Compound  Symmetry  Case  measured  Theory  Remark  Result
Al3Cu3SeS5  P31m  -  -  B3LYP+SOC  -  calculated minimum vertical band gap 0.857 eV
Pt3Ti5  P-4m2  -  -  rev-vdW-DF2  doubtful: it includes the strain energy of another functional's geometry  formation energy per atom -0.84 eV per atom
TaSe2  R-3m  +1.12% shear strain between [1-100] and [11-20]  -  rVV10  -  DOS within ~0.2 eV of EF 0.581 states/eV per atom; mean Fermi speed 4.664 10⁵ m/s; strain-induced change in total energy 0.450 meV/atom; shear stress τ 0.542 GPa
Zn2PbSeTe2  Cm  -  -  r2SCAN  -  frequency of the lowest Γ-point optical mode (negative values denote imaginary frequencies) 31.34 1/cm; direction-averaged optical dielectric constant 8.172; directionally averaged long-wavelength refractive index 2.859
4H hexagonal Ag  -  -  -  optB88-vdW  -  DOS within ~0.2 eV of EF 0.274 states/eV per atom; mean Fermi speed 13.92 10⁵ m/s
Pb2CdSnSe4  P2/m  -  -  HISS  -  atomic volume 26.9 Å³ per atom
TaTiB4  P6/mmm  -  -  HSEsol+SOC  -  DOS within ~0.2 eV of EF 0.193 states/eV per atom
Cu4CdCaO6  Pmm2  +1.5% biaxial strain in the (100) plane  -  HSE06  -  DOS within ~0.4 eV of EF 0.204 states/eV per atom; strain-induced change in total energy 1.908 meV/atom; average in-plane stress (tensile positive) 1.678 GPa
LaTaSi  P4/nmm  on the lattice of LaZrSi  -  mBEEF  -  DOS within ~0.2 eV of EF 0.743 states/eV per atom
Zn2SiGeSe6  R3  -1.5% uniaxial strain along [0001]  -  rVV10  -  atomic volume 22.8 Å³ per atom
InRh2Fe  P4/mmm  at 9 GPa  -  PBEsol  -  atomic volume 14.0 Å³ per atom
HgKCsTe  F-43m  -  -  MS-B86bl  -  formation energy per atom -0.77 eV per atom
Zn2Cd2Mg2Se5S  C2  -  -  HSE06  doubtful: it includes the strain energy of another functional's geometry  excess enthalpy over a mechanical mixture of Imm2 MgCdZnS3 and Imm2 MgCdZnSe3 0.095 meV/atom
ordered Mg0.5Zn0.5Hf0.5Ti0.5N2  P2/m  +2.4% biaxial strain in the (001) plane, other dimensions held  -  r2SCAN  -  average nearest-neighbor distance ⟨dNN⟩ 2.171 Å; shortest center-to-vertex distance in the Hf coordination polyhedron 2.190 Å; maximum distance from Hf to its first-shell neighbors 2.197 Å
Ge7C  Cm  -  -  LDA  -  formation energy per atom 0.28 eV per atom
NiIr4  R-3m  -3% biaxial strain in the (0001) plane  -  PBEsol  -  atomic volume 12.9 Å³ per atom
Zn6RuCa2  P-3m1  -  -  r²SCAN+rVV10+SOC  -  DOS within ~0.2 eV of EF 0.377 states/eV per atom
SnS  Cmc2_1  at 1 GPa  SnS (Pnma) at ambient pressure: volume = 24.19 Å³/atom (diffraction)  rev-vdW-DF2  -  atomic volume 23.9 Å³ per atom
AuScO2  R-3m  -  -  evGW0@PBEsol  -  calculated bandgap energy 3.22 eV
SnCdAg2SeS3  Pm  -  -  HISS  doubtful: this method may have relaxed the cell to another structure than the given one  excess enthalpy over a mechanical mixture of Pm Ag2CdSnS4 and Pm Ag2CdSnSe4 10.94 meV/atom
ordered Mg0.8Cd0.2S  R3m  -  -  PET-MAD-S 1.6 (machine-learned potential)  -  elastic stiffness c44 17.38 GPa; Poisson's ratio from the Hill-averaged bulk and shear moduli 0.348; longitudinal sound speed in the polycrystalline material 5.660 km s⁻¹; polycrystalline shear wave velocity 2.734 km s⁻¹; ΘD (elastic) 320.7 K
In4NAs2Sb  I-42m  at 0.5 GPa  -  r²SCAN0  -  calculated bandgap energy 0.72 eV
AlBP2  P-4m2  +1% biaxial strain in the (001) plane  -  r2SCAN  -  frequency of the lowest Γ-point optical mode (negative values denote imaginary frequencies) 204.2 1/cm; Tr(κL)/3 at 300 K 84.38 W/(m K); κph(300 K) perpendicular to the c axis 90.00 W/(m K); c-axis κ_lat at 300 K 73.15 W/(m K); average lattice thermal conductivity of the isotopically pure crystal at 300 K 85.76 W/(m K)
HfIn2MgO6  R3  -4.5% uniaxial strain along [11-20]  -  SevenNet-l3i5 (machine-learned potential)  -  strain-induced change in total energy 13.61 meV/atom; σ (uniaxial, tension positive) -7.362 GPa
ordered CaAuAs0.25P0.75  Fmm2  -  -  PBEsol  -  DOS within ~0.4 eV of EF 0.258 states/eV per atom; arithmetic mean of the Voigt and Reuss shear moduli 33.48 GPa; aggregate Young's modulus Y (VRH) 87.52 GPa; maximum phonon frequency at Γ (simulation cell) 347.7 1/cm; excess enthalpy over a mechanical mixture of P-6m2 CaAuAs and P-6m2 CaAuP 0.284 meV/atom; Poisson's ratio from the Hill-averaged bulk and shear moduli 0.307
AgAu5Zn2  I4/mmm  -  -  PBEsol  -  DOS within ~0.2 eV of EF 0.328 states/eV per atom
LiYSe2  P4/mmm  -  -  PBEsol  -  formation energy per atom -1.64 eV per atom
ordered Ca2NBr0.5I0.5  R-3m  -  -  PBEsol  -  reciprocal of the direction-averaged inverse hole effective mass 0.587 m_e; arithmetic mean of the Voigt and Reuss shear moduli 37.71 GPa; aggregate Young's modulus Y (VRH) 93.02 GPa; elastic stiffness c11 123.4 GPa; elastic stiffness c12 36.72 GPa
PdV2SrO8  P-3  -  -  HSE06  -  calculated bandgap energy 3.47 eV
NiCo2RuSi8  P4/mmm  +2% biaxial strain in the (001) plane  -  r2SCAN  -  phonon-limited basal-plane resistivity at 300 K 35.99 μΩ-cm; phonon contribution to the c-axis resistivity at 300 K 43.39 μΩ-cm; electron-phonon coupling constant λ 1.108; electronic mean free path ℓ at 300 K 3.724 nm
zinc blende BeSe  -  +1.2% biaxial strain in the (111) plane  -  SevenNet-l3i5 (machine-learned potential)  -  atomic volume 17.7 Å³ per atom
Ni2TiCa  P4/mmm  -  -  MS-PBEl  -  DOS within ~0.2 eV of EF 0.684 states/eV per atom; mean Fermi speed 3.323 10⁵ m/s